crystal & symmetry & case & method & remark & result & experiment \\
\hline
fcc Ar & Fm-3m & at 4 GPa & r²SCAN+D3(BJ) & - & calculated smallest direct gap 10.18 eV & Ar (Fm-3m) at ambient pressure: band gap 14.16 eV (limit of the j=3/2 exciton series) \\
tetragonal AuRhTa & I4mm & -3.6% (001) biaxial strain, out-of-plane dimension fixed & DFT-PBEsol & - & density of states within about 0.2 eV of the Fermi level 0.622 states/eV per atom; mean Fermi velocity 3.650 10⁵ m/s; energy relative to the unstrained cell 79.27 meV/atom; mean in-plane stress, positive in tension -23.83 GPa & - \\
Sn3Zn2Te5 & R-3m & - & PET-OMat-S (machine-learned potential) & without LO-TO splitting & top optical phonon 137 cm-1 & - \\
trigonal Bi2O6Pb & P-31m & - & DFT-PBEsol & without LO-TO splitting & top optical phonon 534 cm-1 & - \\
cubic Kr & Fm-3m & - & rVV10 & - & mean electron mass 0.43 m_e & Kr (solid, Fm-3m): electron mass 0.5 m_e (from Wannier series of methyl iodide impurity, impurity absorption spectra) \\
rhombohedral AgCrTe2 & R-3m & - & DFT-r2SCAN & - & lattice constant a 4.037 Å; lattice constant c 24.52 Å; density 5.975 g/cm³; mean distance to the nearest neighbour 2.666 Å & - \\
tetragonal Al3MnNi2 & P4/mmm & - & DFT-HSE06 & not the ground state & calculated band gap 0.00 eV & - \\
monoclinic HfSn2Te6 & C2/m & - & rev-vdW-DF2 & doubtful & density of states within about 0.2 eV of the Fermi level 0.624 states/eV per atom & - \\